* Ga4PAsSb2 (Pm), +2.4% uniaxial strain along [100], other dimensions held: PBEsol theoretical band gap 0.0 eV
* Pt6PbSb (P4/mmm, tetragonal), ε = +1.5% along [110], all other strain components zero: PBE theoretical band gap 0.0 eV
* Fe5CoSe6 (P-3m1, trigonal): r2SCAN (remark: doubtful: the cells may be in different spin or electronic states, so their differences needn't come from the stated change) net magnetization 1.4 μB per atom
* HfZrO4 (I41/a, tetragonal): TPSS theoretical minimum direct energy gap 4.473 eV
* Mo4Al2CN (P-3m1, trigonal): PBEsol V/N 13 Å³/atom
* CdZnSe2 (P3m1, trigonal): HSE06@PBE theoretical minimum direct energy gap 1.638 eV [observed: CdZnSe2 (alloy, F-43m): band gap 2.1 eV (experimental value quoted from Adachi's 2009 compilation)]
* BeGa2O4 (P21/m, monoclinic), biaxially strained by +1.2% in the (001) plane: r2SCAN strain energy 2.295 meV per atom, direction-averaged in-plane stress σ_ip (positive for tension) 2.712 GPa
* SiC (P-6m2, hexagonal): PBEsol electronic density of states near the Fermi level (within about 0.2 eV) 0.290 states/eV per atom, mean magnitude of the group velocity on the Fermi surface 10.73 10⁵ m/s, E − E(P63mc) 1236 meV per atom
* Ta (Fm-3m, cubic): PBE V/N 19 Å³/atom [observed: Ta (P-421m): volume 18.41 Å³/atom (diffraction)]
* K2Al3Ga3 (R3m), on the lattice of K2In3Ga3: r2SCAN electronic density of states near the Fermi level (within about 0.2 eV) 0.230 states/eV per atom
* nevskite (BiSe), (0001)-plane biaxial strain: +1.5%, cell clamped out of plane: GFN1-xTB (tight binding) strain energy 4.962 meV per atom, direction-averaged in-plane stress σ_ip (positive for tension) 1.880 GPa
* CsRbH2 (P4/mmm, tetragonal): WC+SOC hole effective mass (harmonic mean over directions) 0.423 m_e
* La2FeAlO6 (P4/mmm, tetragonal), 3 GPa: PBE (remark: doubtful) net magnetization 0.2 μB per atom
* B4 MgO: HSE06 theoretical minimum direct energy gap 4.981 eV [observed: MgO (Fm-3m): band gap 7.6 eV]
* C36 TiCo2 (P63/mmc): optB86b-vdW net magnetization 0.1 μB per atom
* MgZnO2 (Cmmm, orthorhombic), initial structure: Cmmm, form 1: HSE06 theoretical band gap 3.6 eV [observed: Mg0.5Zn0.5O (alloy): band gap 4.5 eV (film)]